We ran DD-RSH-CAM on wulfenite (PbMoO4) (space group I41/a) and found that its calculated direct band gap is 4.713 eV. When the magnesium titanium nitride MgTiN2 (space group R-3m) ((0001)-plane biaxial strain: +3%, cell clamped out of plane) is calculated with r2SCAN, the calculated direct band gap is 1.660 eV. When Pt1 S1 Se1 (space group R-3m) is calculated with sX-LDA (remark: doubtful: the gap is so narrow that the bands may be crossed or inverted), the calculated direct band gap is 0.931 eV. When CdAl2GeN4 (space group I-42m) is calculated with N12, the calculated direct band gap is 2.392 eV. We ran r2SCAN on cubic CaSiO3 perovskite ((110)-plane biaxial strain: +3%) and found that its calculated direct band gap is 4.938 eV. When the yttrium scandium indium nitride YScInN3 (space group P3m1) ((0001)-plane biaxial strain: -3%, cell clamped out of plane) is calculated with PBEsol, the calculated direct band gap is 1.753 eV. When ordered HfGe0.5Si0.5O4 (space group Cmm2) (constrained to the Hf2SnSiO8 lattice) is calculated with HSE06, the calculated direct band gap is 4.209 eV. We ran TASK on MgCu2In2S5 (space group Cm) (+3% biaxial strain in the (010) plane) and found that its calculated direct band gap is 0.692 eV. We ran DD-r2SCANH on Y2AlGaW2O12 (space group P-3) and found that its calculated direct band gap is 5.769 eV. We ran HSE06 on MgZnO2 (space group P3m1) (+3% uniaxial strain along [0001]) and found that its calculated direct band gap is 3.428 eV. When MgZnO2 (alloy, P63mc) is measured, the band gap is 4.5 eV (film). When InAlPSb (space group Pmm2) is calculated with r2SCAN0, the calculated direct band gap is 1.722 eV. We ran r2SCAN+rVV10 on the calcium bismuth indium sulfide Ca2BiInS5 (space group Cmc21) and found that its calculated direct band gap is 2.207 eV.